{"formula": "Te4Sb3AsBr4", "sg": "Cm, No. 8", "case": "constrained to the Te4Sb3AsI4 lattice", "xc": "SCAN+rVV10", "theoretical E_gap [eV]": 0.97}
{"formula": "La2Pd2PSbO2", "sg": "P4mm", "xc": "HSE", "theoretical E_gap [eV]": 0.00}
{"formula": "AlGa3P2Sb2", "sg": "R3m, No. 160", "case": "-1.2% uniaxial strain parallel to [11-20]", "xc": "optB88-vdW", "theoretical E_gap [eV]": 0.00}
{"formula": "NiAgNbTa", "sg": "P4mm, No. 99", "xc": "HSE", "theoretical E_gap [eV]": 0.00}
{"formula": "SnMgCl6", "sg": "R-3, No. 148", "xc": "HSE", "theoretical E_gap [eV]": 3.65}
{"formula": "AlGaIn2Sb2As2", "sg": "P1, No. 1", "xc": "r2SCAN+SOC", "theoretical E_gap [eV]": 0.47}
{"formula": "Al8As7N", "sg": "F-43m, No. 216", "xc": "optB86b-vdW", "theoretical E_gap [eV]": 0.00}
{"formula": "ZnNaRb2F6", "sg": "Fm-3m, No. 225", "xc": "MS-PBEl", "theoretical E_gap [eV]": 0.00}
{"formula": "tin monoxide", "sg": "Pmn21, No. 31", "case": "+2% biaxial strain in (001), no Poisson relaxation", "measured": "unstrained SnO (P4/nmm): band gap = 0.7 eV (indirect, optical absorption)", "xc": "mBEEF", "theoretical E_gap [eV]": 1.87}
{"formula": "ordered Zn0.5Hg0.5Te", "sg": "P3m1, No. 156", "case": "(11-20) plane strained biaxially by -3%", "xc": "HSE", "theoretical E_gap [eV]": 0.79}
{"formula": "Sb4Se4I3Cl", "sg": "Cm", "xc": "HSE06+D3(BJ)", "theoretical E_gap [eV]": 0.90}
{"formula": "ordered Ga0.25Al0.75N", "sg": "C2/m, No. 12", "case": "(001) plane strained biaxially by -1%", "measured": "Ga0.25Al0.75N (alloy, wurtzite, P63mc): band gap = 5.25 eV (film, 300 K, deep-UV photoluminescence)", "xc": "M08-SO", "theoretical E_gap [eV]": 7.90}